Calculated properties

Q: What does GGA-PBEsol give for K2NiF4-type strontium orthostannate (No. 139) (+1.6% biaxial strain in the (110) plane)?
A: The average volume per atom is 15.1 Å³ per atom.

Q: What does GGA-PBEsol give for Ge2SiN4 (Cc) (-4.5% biaxial strain in the (010) plane)?
A: The average volume per atom is 10.1 Å³ per atom.

Task: estimate the GGA-PBEsol result for orthorhombic Ni2Fe3 (No. 69) (+1% biaxial strain in the (001) plane, other dimensions held).
Answer: density of electronic states g(E) within roughly 0.2 eV on either side of the Fermi level 1.036 states/eV per atom, DOS spin polarization near E_F -21.85 %, largest local spin magnetic moment μ_spin 2.460 μ_B, E(ε) − E(0) 2.639 meV atom⁻¹ and direction-averaged in-plane stress σ_ip (positive for tension) 4.196 GPa
In the lab, unstrained Fe0.6Ni0.4 (alloy, Fm-3m) shows an ordered moment of 2.44 μB (polycrystal, for Fe, 298 K, disordered, neutron scattering).

Q: What does RPBE give for TaHf2WO8 (Cmm2)?
A: The density of electronic states g(E) within roughly 0.4 eV on either side of the Fermi level is 0.526 states/eV per atom.

Q: What does GGA-PBE give for orthorhombic Re2YSiC (No. 63) (at 8 GPa)?
A: The cell length a is 3.882 angstrom, the unit cell dimension b is 10.80 angstrom, the unit cell dimension c is 7.207 angstrom, the ρ_calc is 11.02 g/cc, the average distance from each atom to its closest neighbor is 2.183 angstrom and the shortest Y nearest-neighbour distance is 2.687 angstrom.

Task: estimate the GGA-PBEsol result for rhombohedral ordered PbHf0.5Ti0.5O3 (No. 160) (+0.5% biaxial strain in the (11-20) plane).
Answer: average volume per atom 13.2 Å³ per atom

Q: What does PET-OMat-S (machine-learned potential) give for Cu2Cd (P63/mmc) (-1% uniaxial strain along [11-20])?
A: The E(ε) − E(0) is 0.356 meV atom⁻¹ and the stress along the uniaxial loading direction (positive for tension) is -0.787 GPa.

Task: estimate the HSEsol result for orthorhombic VZr11O24 (No. 25).
Answer: magnetic moment 0.03 μ_B/atom

Q: What does MACE-MPA-0 (machine-learned potential) give for trigonal Cd2HgS2Se (No. 156)?
A: The formation energy per atom is -0.48 eV/atom.

Task: estimate the MACE-MPA-0 (machine-learned potential) result for monoclinic HfGeSiO6 (No. 3) (remark: without LO-TO splitting).
Answer: highest-frequency Γ mode without LO–TO splitting 997 cm-1

Q: What does AM05 give for hexagonal ZrHfCN (No. 187) (-3% biaxial strain in the (0001) plane)?
A: The total DOS at the Fermi energy is 0.252 states/eV per atom, the E(ε) − E(0) is 41.96 meV atom⁻¹ and the direction-averaged in-plane stress σ_ip (positive for tension) is -19.24 GPa.

Task: estimate the GGA-PBE result for orthorhombic AlGaBP3 (No. 20) (+4.5% shear strain between [010] and [001]).
Answer: average distance from each atom to its closest neighbor 2.127 angstrom, shortest P nearest-neighbour distance 1.997 angstrom and longest center-to-vertex distance in the P coordination polyhedron 2.054 angstrom

Q: What does GW (G₀W₀@PBE) give for rhombohedral ordered AlP0.5As0.5 (No. 160) (-1.2% biaxial strain in the (0001) plane)?
A: The calculated lowest direct band-gap energy E_dir is 2.934 eV.

Task: estimate the DFT-LDA result for trigonal ordered Ga0.5Al0.5N (No. 156) (+1% biaxial strain in the (0001) plane, other dimensions held).
Answer: calculated lowest direct band-gap energy E_dir 2.857 eV

Q: What does GGA-PBE give for pyrochlore silver tantalate (No. 227) (+2.4% biaxial strain in the (110) plane, other dimensions held) (remark: doubtful)?
A: The directionally averaged hole effective mass (harmonic mean) is 1.111 m0.

Q: What does AM05 give for trigonal Sn2Ge3Pb7 (No. 156)?
A: The density of electronic states g(E) within roughly 0.4 eV on either side of the Fermi level is 0.343 states/eV per atom.

Q: What does GGA-PBE give for zeta′-SnAu5?
A: The density of electronic states g(E) within roughly 0.2 eV on either side of the Fermi level is 0.281 states/eV per atom.

Q: What does GGA-PBEsol give for monoclinic ordered Hf0.5Ti0.5O2 (No. 4)?
A: The shortest Hf nearest-neighbour distance is 2.025 angstrom and the longest center-to-vertex distance in the Hf coordination polyhedron is 2.192 angstrom.

Task: estimate the GGA-PBEsol result for orthorhombic AlIn2P2Sb (No. 44) (remark: doubtful: the gap is so narrow that the bands may be inverted).
Answer: directionally averaged hole effective mass (harmonic mean) 0.097 m0

Task: estimate the GGA-PBEsol result for monoclinic NbBi2LiO6 (No. 6).
Answer: directionally averaged hole effective mass (harmonic mean) 2.437 m0

Q: What does MACE-MPA-0 (machine-learned potential) give for rhombohedral AlGaInScO6 (No. 146) (+1.5% biaxial strain in the (0001) plane)?
A: The average volume per atom is 11.1 Å³ per atom.

Q: What does MACE-MPA-0 (machine-learned potential) give for Pd2Au2In3Sn (Amm2)?
A: The average volume per atom is 20.5 Å³ per atom.

Q: What does PBEsol+D3 give for trigonal PbSiCl6 (No. 149) (+1.5% shear strain between [11-20] and [0001])?
A: The calculated lowest direct band-gap energy E_dir is 3.452 eV.

Q: What does GFN1-xTB (tight binding) give for rhombohedral InB3P4 (No. 160)?
A: The C11 is 210.3 GPa, the C12 is 68.70 GPa, the C13 is 7.46 GPa, the C33 is 37.65 GPa and the C44 is -1.98 GPa.

Task: estimate the PET-OMAD-S (machine-learned potential) result for YGaGe (P-62m).
Answer: formation energy per atom -0.59 eV/atom

Q: What does GGA-PBE give for monoclinic V2TiWO8 (No. 10) (+3% uniaxial strain along [001], other dimensions held)?
A: The density of electronic states g(E) within roughly 0.4 eV on either side of the Fermi level is 0.460 states/eV per atom, the DOS spin polarization near E_F is 79.42 %, the largest local spin magnetic moment μ_spin is 1.422 μ_B, the E(ε) − E(0) is 7.512 meV atom⁻¹ and the stress along the uniaxial loading direction (positive for tension) is 7.949 GPa.

Q: What does PET-OMat-S (machine-learned potential) give for cubic NiMo3 (No. 221)?
A: The shear modulus (VRH average) is 46.26 GPa, the E_VRH is 129.6 GPa, the C11 is 228.3 GPa, the C12 is 214.0 GPa, the C44 is 122.0 GPa and the Poisson's ratio (Voigt–Reuss–Hill average) is 0.401.

Q: What does HSE03 give for hexagonal titanium orthosilicate (No. 186)?
A: The calculated E_g is 5.37 eV.

Task: estimate the PBE+D3(BJ) result for trigonal sulphur (No. 152) (+0.8% biaxial strain in the (11-20) plane).
Answer: E(ε) − E(0) 0.616 meV atom⁻¹ and direction-averaged in-plane stress σ_ip (positive for tension) 0.557 GPa

Task: estimate the GGA-PBE result for rhombohedral Sc4Y3N7 (No. 166) (R-3m order with 43% unlike pairs).
Answer: formation energy per atom -1.79 eV/atom

Task: estimate the r²SCAN result for α-gallium(III) oxide (+1.2% biaxial strain in the (0001) plane).
Answer: average volume per atom 9.8 Å³ per atom
Experiment gives unstrained Ga2O3 (C2/m) a volume of 10.44 Å³/atom (273 K, diffraction).

Q: What does PET-MAD-S 1.6 (machine-learned potential) give for cubic ordered AlSb0.75As0.25 (No. 215)?
A: The average volume per atom is 27.8 Å³ per atom.